DFT results

C12H11Cl3CoN6 (space group P-1), at 1 GPa by rVV10 => average volume per atom 11 Å³/atom; vs measured: C12H11Cl3CoN6 (P-1) at ambient pressure: volume = 11.87 Å³/atom (100 K, diffraction)
manganese silver indium telluride MnAgIn2Te4 (space group I-42m), +1.5% biaxial strain in the (001) plane by DFT-PBEsol => average volume per atom 33 Å³/atom
tin zirconium lead oxide Sn2ZrPbO6 (space group P4mm) by DFT-HSE06 => average volume per atom 14 Å³/atom
C2H6Zn (space group P21/c), at 1 GPa by HSE06+D3 => average volume per atom 9 Å³/atom; vs measured: C2H6Zn (P21/c) at ambient pressure: volume = 10.61 Å³/atom (150 K, diffraction)
AgSbSe (space group Pnma), -1.6% uniaxial strain along [001] by DFT-HSE06 => average volume per atom 30 Å³/atom
potassium aluminum fluoride K3AlF6 (space group Fm-3m), +2% biaxial strain in the (001) plane by DFT-r2SCAN => average volume per atom 16 Å³/atom
titanium cobalt germanide TiCo6Ge6 (space group P6/mmm), -1% uniaxial strain along [11-20] by MACE-MPA-0 (machine-learned potential) => average volume per atom 13 Å³/atom
scandium indium aluminum nitride Sc3InAl2N6 (space group Amm2), -1.2% uniaxial strain along [010] by PET-OMAD-S (machine-learned potential) => average volume per atom 10 Å³/atom
orthorhombic tridymite (SiO2) (space group C2221), +0.8% biaxial strain in the (010) plane by TM => average volume per atom 14 Å³/atom; vs measured: unstrained SiO2 (C2221): volume = 15.08 Å³/atom (diffraction)
intermetallic NiMo5Ir2 (space group P-4m2) by DFT-PBEsol => average volume per atom 15 Å³/atom
intermetallic UAg2 (space group Cmcm) by SevenNet-0 (machine-learned potential) => average volume per atom 23 Å³/atom
U (space group Cmcm) by SCAN => average volume per atom 19 Å³/atom; vs measured: volume = 20.58 Å³/atom (diffraction)
Heusler Co2MnSi, +1.6% biaxial strain in the (001) plane by DFT (LDA) => average volume per atom 11 Å³/atom; vs measured: unstrained Co2MnSi (Fm-3m): volume = 11.09 Å³/atom (diffraction)
Ta2CrZn (space group P4/mmm) by DFT-PBEsol => average volume per atom 15 Å³/atom
Al2Ga2P3Sb (space group Cm) by GFN1-xTB (tight binding) => average volume per atom 23 Å³/atom
SnGeSi8 (space group Imm2), -1% uniaxial strain along [001] by PET-MAD-S 1.6 (machine-learned potential) => average volume per atom 22 Å³/atom
hafnium zirconium carbide HfZr5C6 (space group P6/mmm) by DFT-r2SCAN => average volume per atom 14 Å³/atom
silver gold gallium oxide AgAuGa2O4 (space group C2) by MACE-MPA-0+D3(BJ) (machine-learned potential) => average volume per atom 16 Å³/atom
Co3Ti3Ge2Si (space group P-62m), -1% uniaxial strain along [11-20] by PET-OMat-S (machine-learned potential) => average volume per atom 13 Å³/atom
InAg2SbSe4 (space group Fmmm) by DFT-PBEsol => average volume per atom 22 Å³/atom
rubidium manganese antimonide RbMnSb (space group P4/nmm) by PET-OMat-S (machine-learned potential) (remark: not the ground state) => average volume per atom 33 Å³/atom; vs measured: volume = 31.60 Å³/atom (diffraction)
AlIn5Sb6 (space group P31m) by PET-MAD-S 1.6 (machine-learned potential) => average volume per atom 34 Å³/atom
Pb3Sn2Se3Te2 (space group R-3m) by DFT-PBEsol => average volume per atom 29 Å³/atom
Hf5Tl2N3 (space group R-3m) by DFT-r2SCAN => average volume per atom 16 Å³/atom